Simulation summary

At the GW (G0W0@PBE) level, Al1 In1 N2 in P-4m2 (lattice parameters set to GaAlN2 values) shows a calculated direct gap E_g,dir of 2.974 eV. Experiment gives Al0.5In0.5N (alloy, wurtzite, P63mc) an optical gap of 2.56 eV (film, sputtered on sapphire, degenerate n-type 10^20-10^21 cm-3, Burstein-Moss shifted).
According to hybrid DFT (HSE06), a sheet of VTe2 (on the lattice of MoTe2) has a net spin moment of 0.33 μB per atom.
According to DFT (PBE), cubic ScN has a volume of 11.5 Å3/atom. In experiments on it, the volume is 10.94 Å³/atom (diffraction).
According to DFT (r2SCAN), Ge1 Mg1 O3 in P4mm (at a pressure of 0.5 GPa) has a CBM effective mass of 0.26 m₀.
According to PET-OMat-S (machine-learned potential), Au3 In4 Sn2 in P3m1 has a K_0 of 43 GPa.
According to PBE+U, Pb2RuMnO6 in I4/m has a largest local magnetic moment (spin contribution) of 3.970 μB.
At the DFT (PBEsol) level, Ba2 Fe1 Nb1 O6 in P4/mmm (-1% (001) biaxial strain) shows a net spin moment of 0.39 μB per atom.
According to PBE+U, Au1 Eu1 In4 in Cmcm has a largest local magnetic moment (spin contribution) of 6.740 μB.
At the DFT (PBEsol) level, rocksalt NbC shows a DOS within ~0.2 eV of E_F of 0.360 states/eV per atom and a mean Fermi velocity ⟨v_F⟩ of 8.210 10⁵ m/s.
At the GFN1-xTB (tight binding) level, Al6 As6 Ga1 Sb1 in R3m (-1.5% (0001) biaxial strain) shows a volume of 22.1 Å3/atom.
According to DFT (r2SCAN), F6 Fe2 Na1 in P42/mnm has a largest local magnetic moment (spin contribution) of 4.020 μB.
At the PBE+D3(BJ) level, Al1 B3 N4 in Imm2 (at a pressure of 1.5 GPa) (remark: doubtful) shows a directional harmonic mean hole mass ⟨1/m_h*⟩⁻¹ of 1.108 m₀.
According to DFT (PBEsol), Cd1 H2 O2 in Cm (+1% uniaxial strain parallel to [100]) has a total energy per atom referenced to zero strain of 0.111 meV/atom and a uniaxial normal stress (compression negative) of 0.409 GPa.
According to optB88-vdW, Br1 Cl1 K2 in P4/mmm has a ΔH_f of -2.10 eV/atom.
At the CHGNet 0.3.0 (machine-learned potential) level, Fe1 O6 Ru1 Ti2 in R3 shows a volume of 10.8 Å3/atom.
According to PET-OMAD-S (machine-learned potential), As5 Ga1 In4 in Imm2 has a θ_D from elastic constants of 240.6 K.
At the PET-OMat-S (machine-learned potential) level, HfZrNi2Si4 in Pm (+1.5% biaxial strain in the (001) plane) shows a volume of 14.5 Å3/atom.
At the PBE+SOC level, C2 Hf1 Mo1 in P4/mmm shows a DOS within ~0.2 eV of E_F of 0.402 states/eV per atom and a mean Fermi velocity ⟨v_F⟩ of 6.513 10⁵ m/s.
According to DFT (r2SCAN), O4 Ti1 Zr1 in P-4m2 (remark: doubtful) has a CBM effective mass of 1.15 m₀.
According to DFT (r2SCAN), Cl3 Rb1 V1 in P63/mmc has a largest local magnetic moment (spin contribution) of 2.508 μB. As measured, it has an ordered moment of 2.3 μB (for V, extrapolated to 0 K).
According to DFT (PBEsol), wurtzite GaN (lattice parameters set to AlN values) has a Hill-averaged shear modulus G_H of 107.0 GPa, an isotropic Young's modulus in the Voigt–Reuss–Hill (VRH) scheme of 282.9 GPa, an elastic stiffness c11 of 419.1 GPa, an elastic stiffness c12 of 206.7 GPa and an elastic stiffness c13 of 170.9 GPa. In the lab, unstrained GaN (P63mc) shows a Young's modulus of 295 GPa (nanoindentation), a C11 of 390 GPa (298 K), a C12 of 145 GPa (single crystal, 300 K) and a C13 of 106 GPa (single crystal, 300 K). In the lab, unstrained GaN (hexagonal, P63mc) shows a shear modulus of 121 GPa (Voigt average of measured single-crystal stiffnesses).
According to DFT (PBE), Hf2 N5 Ti3 in I4/mmm (+1.2% uniaxial strain parallel to [001]) has a volume of 10.6 Å3/atom.
According to SevenNet-l3i5+D3(BJ) (machine-learned potential), O1 Rb1 Tl1 in P4/nmm has a minimum optical phonon frequency ω_min at the Γ point (imaginary modes negative) of 26.43 cm-1.
At the DFT (LDA) level, As2 Cu1 in Pnnm shows a volume of 17.4 Å3/atom.